Simulation summary

| Compound | Space group | System | Theory | Remark | Result | experimental value |
|---|---|---|---|---|---|---|
| ordered CdS0.5Se0.5 | P3m1, trigonal | - | HSE | - | theoretical band gap 1.77 eV | - |
| ordered Al0.5Ga0.5N | R-3m, rhombohedral | - | LDA | doubtful | m_h* (harmonic average over directions) 0.912 mₑ | - |
| Al3Zr | Pm-3m, cubic | keeping the ZrIr3 lattice | PET-OMat-S (machine-learned potential) | - | longitudinal acoustic velocity (polycrystalline average) 7.318 km s⁻¹; shear sound speed (polycrystalline) 4.368 km s⁻¹; Debye temperature derived from elastic moduli 574.5 K | unstrained Al3Zr (I4/mmm): Debye temperature 575 K (from elastic constants, from measured room-temperature elastic constants) |
| merenskyite (PdTe2) | - | biaxial ε_∥ = -2.4%, (0001) plane | GGA-PBEsol | - | strain along the (0001) plane normal 2.931 % | - |
| RbW3 | Fm-3m, cubic | - | GGA-PBE | - | formation enthalpy 2.07 eV per atom | - |
| BNbTi | P3m1, trigonal | keeping the TiNbC lattice | GGA-PBEsol | - | density of states N(E) averaged over approximately E_F ± 0.2 eV 0.705 states/eV per atom; mean Fermi speed 2.733 10⁵ m/s; direction-averaged ω_p 3.572 eV; in-plane Drude plasma frequency 4.045 eV; (ρλ)_avg over directions 11.91 10⁻¹⁶ Ω m²; ρλ figure of merit for basal-plane transport 9.477 10⁻¹⁶ Ω m² | - |
| C2MoSi | P63mc, hexagonal | - | PET-OMat-S (machine-learned potential) | - | formation enthalpy 0.26 eV per atom | - |
| hcp Os | - | - | GGA-PBEsol | - | Debye temperature derived from elastic moduli 482.1 K | Debye temperature 500 K (0 K) |